compound & symmetry & case & theory & remark & result & experiment \\
\hline
Lu$_2$YAlO$_6$ & R-3, rhombohedral & in the unit cell of La$_2$YAlO$_6$ & PET-MAD-S 1.6+D3(BJ) (machine-learned potential) & without LO-TO splitting & highest Γ-point phonon frequency 622 cm⁻¹ & - \\
TaCo & Pm-3m & on the lattice of VCo & r2SCAN & - & electronic density of states near the Fermi level (within about 0.2 eV) 0.358 states/eV per atom; mean magnitude of the group velocity on the Fermi surface 5.779 10⁵ m/s; DOS spin polarization near E$_F$ 39.54 %; maximum spin magnetic moment on a single atom 1.506 Bohr magnetons & - \\
InAu$_2$Sb & Pm, monoclinic & uniaxial [010] strain of +0.75% & vdW-DF3-opt1 & - & electronic density of states near the Fermi level (within about 0.2 eV) 0.403 states/eV per atom; mean magnitude of the group velocity on the Fermi surface 8.970 10⁵ m/s & - \\
Zr$_4$AgSnC$_2$ & P-6m2, hexagonal & - & PBEsol & - & volume per atom 17.2 A^3/atom & - \\
Ba$_2$LaNbO$_6$ & C2/m, monoclinic & uniaxial [100] strain of -2% & PET-MAD-S 1.6 (machine-learned potential) & - & energy relative to the unstrained structure 3.020 meV per atom; uniaxial stress (+ tensile, − compressive) -3.014 GPa & - \\
Y2In & P63/mmc & - & mBEEF & - & electronic density of states near the Fermi level (within about 0.2 eV) 1.311 states/eV per atom & - \\
Li$_2$RuIn & F-43m, cubic & - & LDA & - & lowest optical phonon frequency at Γ (imaginary shown as negative) 183.4 cm⁻¹ & - \\
PtIn2 & Fm-3m & +2.4% biaxial strain in the (111) plane & PET-OMAD-S (machine-learned potential) & - & volume per atom 22.0 A^3/atom & unstrained PtIn2 (Fm-3m): volume = 21.37 Å³/atom (diffraction) \\
Rb$_2$ThSnS$_4$ & P2/m, monoclinic & - & HSE06 & - & a-axis length 7.397 Å; unit-cell edge length b 4.238 Å; cell length c 7.963 Å; calculated density 4.533 g/cm3; mean NN distance 2.947 Å; lattice angle β of the conventional cell 107.5 ° & - \\
monoclinic BaBiO$_3$ & C2/m, monoclinic & - & PBEsol & without LO-TO splitting & highest Γ-point phonon frequency 480 cm⁻¹ & highest zone-centre phonon = 570 cm⁻¹ (monoclinic distorted perovskite, Raman scattering) \\
CaAgAl$_6$ & P4/mmm, tetragonal & - & PET-OMat-S (machine-learned potential) & - & incompressibility 63 GPa & - \\
ZnSn$_4$Se$_5$ & I4, tetragonal & in the unit cell of CdSn$_4$Se$_5$ & r2SCAN & doubtful: so small a gap may close between the k-points & theoretical band gap 0.08 eV & - \\
NbWC & P4/nmm & - & HSE06 & doubtful: it includes the strain energy of another functional's geometry & formation energy from the elements -0.42 eV atom⁻¹ & - \\
VPt$_5$ & Cmmm, orthorhombic & - & HSE06 & - & magnetic moment 0.17 Bohr magnetons per atom & - \\
Ge2STe3 & Cm & +1.6% biaxial strain in the (001) plane & HSE06+D3(BJ) & doubtful: a label or description may not fit the structure that was computed & volume per atom 31.5 A^3/atom & - \\
ordered Mg$_{0.5}$Cd$_{0.25}$Zn$_{0.25}$O & R3m, rhombohedral & - & r2SCAN & without LO-TO splitting & highest Γ-point phonon frequency 610 cm⁻¹ & - \\
RuPdGaAl & F-43m, cubic & - & HSE06 & - & electronic density of states near the Fermi level (within about 0.2 eV) 0.285 states/eV per atom; mean magnitude of the group velocity on the Fermi surface 5.825 10⁵ m/s; G$_{Hill}$ 83.47 GPa; E$_{VRH}$ 220.0 GPa; C$_{11}$ 280.8 GPa; C$_{12}$ 161.2 GPa & - \\
Cu$_2$CdSnS$_2$Se$_2$ & C2, monoclinic & (001)-plane biaxial strain: +0.75% & PET-OMAD-S (machine-learned potential) & - & lowest optical phonon frequency at Γ (imaginary shown as negative) 51.39 cm⁻¹ & - \\
AuSn2Sb & R-3m & +3% biaxial strain in the (0001) plane & r2SCAN & - & a-axis length 4.323 Å; cell length c 19.46 Å; calculated density 8.798 g/cm3; mean NN distance 2.928 Å; shortest Au–neighbor distance in the first coordination shell 2.874 Å; maximum distance from Au to its first-shell neighbors 2.874 Å & - \\
VRuF6 & R-3 & - & PET-OMat-S (machine-learned potential) & without LO-TO splitting & highest Γ-point phonon frequency 567 cm⁻¹ & - \\
Hf$_2$TiN & P6$_3$/mmc, hexagonal & - & PBEsol & without LO-TO splitting & highest Γ-point phonon frequency 506 cm⁻¹ & - \\
pyrochlore Lu$_2$V$_2$O$_7$ & Fd-3m, cubic & uniaxial [110] strain of -2.4% & MACE-MPA-0 (machine-learned potential) & - & energy relative to the unstrained structure 4.553 meV per atom; uniaxial stress (+ tensile, − compressive) -5.430 GPa & - \\
ordered Cd$_{0.4}$Zn$_{0.6}$Se$_{0.4}$Te$_{0.6}$ & R3m, rhombohedral & - & r²SCAN+D4 & - & electron effective mass 0.11 m_0 & - \\
Ti$_2$VB$_6$ & P6/mmm, hexagonal & - & MS2 & - & formation energy from the elements -0.93 eV atom⁻¹ & - \\
titanite-type CaAlTaO$_5$ & - & - & HSE06 & - & theoretical band gap 5.58 eV & - \\
Au2B & P63/mmc & - & r2SCAN & - & ρλ along the c-axis 8.365 10⁻¹⁶ Ω m² & - \\
Y$_2$NO & R-3m, rhombohedral & - & r2SCAN & - & calculated density 6.077 g/cm3; mean NN distance 2.407 Å; a-axis length 3.422 Å; cell length c 16.80 Å; average distance from the Y site to its 6 nearest neighbors 2.422 Å & - \\
InB3As4 & Cm & - & HISS & - & volume per atom 16.5 A^3/atom & - \\
ordered Si$_{0.125}$Ge$_{0.875}$ & P-4m2, tetragonal & uniaxial [110] strain of -1% & Tersoff (force field) & - & volume per atom 22.2 A^3/atom & - \\
Ga4Se3S & P63mc & - & HSE06+D3(BJ) & - & theoretical lowest direct band-gap energy E$_{dir}$ 1.960 eV; direction-averaged hole mass m$_h$ (harmonic mean) 0.321 m_0; G$_{Hill}$ 23.95 GPa; E$_{VRH}$ 59.46 GPa; C$_{11}$ 111.5 GPa; C$_{12}$ 29.61 GPa & - \\
CrB-type VB & Cmcm, orthorhombic & (100)-plane biaxial strain: -1.2% & PET-OMAD-S (machine-learned potential) & - & energy relative to the unstrained structure 4.733 meV per atom; average in-plane stress (σ$_{xx}$ + σ$_{yy}$)/2 (tensile > 0) -7.248 GPa & - \\
Na2ZnPbSeS3 & Cm & - & PBEsol & without LO-TO splitting & highest Γ-point phonon frequency 286 cm⁻¹ & - \\